Computed values

MgHg₂Se₃ (Cmc2₁) was studied in BLYP, where its atomic volume equals 31.3 Å³/atom.

Within r2SCAN+SOC, BaCu4As2 (Cmmm) (at 15 GPa) is found to have a density of states within about 0.2 eV of the Fermi energy of 0.338 states/eV per atom.

Within PBEsol, AgCuZnSiTeSe3 (P1) is found to have a longitudinal sound velocity vl (polycrystalline) of 4.073 km s⁻¹, a transverse wave speed cT in a polycrystalline solid of 2.017 km s⁻¹ and a ΘD (elastic) of 235.8 K.

Within r2SCAN, ScZrFeCo (P4mm) is found to have a density of states within about 0.4 eV of the Fermi energy of 0.431 states/eV per atom and a highest Γ-point phonon frequency of the simulation cell of 309.9 cm-1.

Within PET-OMat-S (machine-learned potential), ordered LiAl₀.₅In₀.₅Se₀.₅S₁.₅ (P1) is found to have an atomic volume of 22.5 Å³/atom.

In the lab, Sn6SiO8 (P63mc) shows a volume of 18.77 Å³/atom (diffraction). Sn₆SiO₈ (F4̄3m) was studied in HSE06, where its atomic volume equals 18.6 Å³/atom.

Within PBEsol, Ag₂ScGe (P4/mmm) is found to have a density of states within about 0.2 eV of the Fermi energy of 0.575 states/eV per atom, a modulus of rigidity (Hill average) of 33.66 GPa, a VRH Young's modulus of 90.82 GPa, a second-order elastic constant C11 of 134.9 GPa, a second-order elastic constant C12 of 105.2 GPa and a second-order elastic constant C13 of 78.63 GPa.

VPd3Au2 (Cmmm) (on the lattice of TiPd3Au2) was studied in HSE06 (remark: doubtful: the cell isn't fully relaxed), where its density of states within about 0.2 eV of the Fermi energy equals 0.296 states/eV per atom, its DOS spin polarization near EF equals 20.48 % and its maximum spin magnetic moment on a single atom equals 2.391 Bohr magnetons.

Pd₂AuSbSn (P3m1) was studied in PBEsol, where its E_form equals -0.33 eV per atom.

NaCdPS₄ (I4̄) was studied in PBEsol, where its second-order elastic constant C13 equals 21.59 GPa, its second-order elastic constant C33 equals 27.58 GPa, its second-order elastic constant C44 equals 1.52 GPa, its Poisson's ratio (Hill) equals 0.434, its longitudinal sound velocity vl (polycrystalline) equals 3.302 km s⁻¹ and its transverse wave speed cT in a polycrystalline solid equals 1.131 km s⁻¹.

Mg₆GeO₈ (Fm3̄m) (at 12 GPa) was studied in G0W0+BSE, where its refractive index n at 589 nm with electron-hole interaction equals 1.724.

Within vdW-DF3-opt1, ordered Mg₀.₅Zn₀.₅PtO₃ (R3) is found to have an atomic volume of 10.6 Å³/atom.

CuAlSiSe₄ (I4̄) was studied in r2SCAN, where its lowest Γ-point phonon frequency excluding acoustic modes (imaginary reported as negative) equals 77.36 cm-1.

KLiS (P4/nmm) was studied in r2SCAN, where its atomic volume equals 21.5 Å³/atom.

Hf₂SnPtS₈ (P3m1) was studied in r2SCAN+rVV10, where its atomic volume equals 21.6 Å³/atom.

Within r2SCAN, Zn₂HfO₄ (C2/m) is found to have a static dielectric constant of 15.4.